Benchmark for MnGa (R-3m)

Lattice constant a. Calculations give 12.68 Å with r²SCAN and 12.32 Å with PBEsol. Measurements give 12.605 Å (single crystal, single-crystal X-ray diffraction).

Lattice constant c. Calculations give 7.624 Å with PBEsol and 7.971 Å with r²SCAN. Measurements give 8.042 Å (single crystal, single-crystal X-ray diffraction).